DFT results

According to r²SCAN, CuMnO2F2 (space group P21/c) has a largest spin moment on one atom of 3.020 μB.
According to GGA-PBE, hexagonal Zr2Co3Ga (space group No. 194) has a largest spin moment on one atom of 0.000 μB.
Experimentally, unstrained CoCl2 (rhombohedral, R-3m) has an ordered moment of 3.1 μB (for Co, neutron diffraction). According to PBE+rVV10L, CdCl2-type CoCl2 (ε_[11-20] = +1.6%, uniaxial) has a largest spin moment on one atom of 2.524 μB.
According to r²SCAN, Sr3CoO4F (space group I4/mcm) has a largest spin moment on one atom of 2.900 μB.
As measured, MnO2 (P42/mnm) has an ordered moment of 2.34 μB (for Mn). According to HSE, spinel MnO2 has a largest spin moment on one atom of 2.731 μB.
According to LAK, rhombohedral ordered Cr2S1.5Se1.5 (space group No. 146) (uniaxial ε_[0001] = +1.6%, ε_⊥ = 0) has a largest spin moment on one atom of 2.990 μB.
According to PBE+U, orthorhombic Gd3WC7 (space group No. 63) has a largest spin moment on one atom of 6.990 μB.
According to r²SCAN, orthorhombic Na2CaNiF7 (space group No. 46) has a largest spin moment on one atom of 0.920 μB.
At the r²SCAN level, trigonal Sr5Cr5O14 (space group No. 164) shows a largest spin moment on one atom of 2.720 μB.
At the GGA-PBE level, Ti3FeCo8 (space group P63mc) shows a largest spin moment on one atom of 2.170 μB.
At the r²SCAN level, tetragonal Ba2Mn2OSe2F2 (space group No. 139) (ferromagnetically ordered) shows a largest spin moment on one atom of 4.440 μB.
According to GGA-PBE, SrAuNiSn2 (space group P4/nmm) has a largest spin moment on one atom of 0.000 μB.
At the PBE+U level, filled skutterudite EuOs4P12 shows a largest spin moment on one atom of 6.610 μB.
At the HSE level, rhombohedral Li4MnCo3O8 (space group No. 166) (-1% biaxial strain parallel to (0001)) shows a largest spin moment on one atom of 1.940 μB.
According to PBE+U, orthorhombic Rh3CoO6 (space group No. 38) has a largest spin moment on one atom of 2.660 μB.
According to PBE+U, hexagonal Zn2InFeO5 (space group No. 194) has a largest spin moment on one atom of 4.320 μB.
At the optB86b-vdW level, orthorhombic HfVTi2O8 (space group No. 35) (+1% biaxial strain parallel to (100)) shows a largest spin moment on one atom of 0.903 μB.
At the PBE+U level, β-FeB4O7 shows a largest spin moment on one atom of 3.760 μB.
According to r²SCAN, monoclinic HfVN2F2 (space group No. 6) has a largest spin moment on one atom of 0.850 μB.
At the LDA level, CdMnZnTe3 (space group Imm2) shows a largest spin moment on one atom of 4.534 μB.
At the HSE03 level, orthorhombic Co2PtO4 (space group No. 74) (remark: not the ground state) shows a largest spin moment on one atom of 2.607 μB.
At the PBE+U level, tetragonal Ba2SrCr2O6 (space group No. 139) shows a largest spin moment on one atom of 2.920 μB.
At the r²SCAN level, orthorhombic ordered MnSe0.75Te0.25 (space group No. 25) (uniaxial ε_[100] = -3.6%, ε_⊥ = 0) shows a largest spin moment on one atom of 4.248 μB.
Measurements on unstrained NaFeO2 (β, Pna21) find an ordered moment of 4.2 μB (for Fe, 290 K). According to GGA-PBE, monoclinic NaFeO2 (space group No. 12) (+0.75% biaxial strain parallel to (001)) has a largest spin moment on one atom of 3.808 μB, an energy relative to the unstrained cell of 0.906 meV/atom and a mean in-plane stress, positive in tension of 2.049 GPa.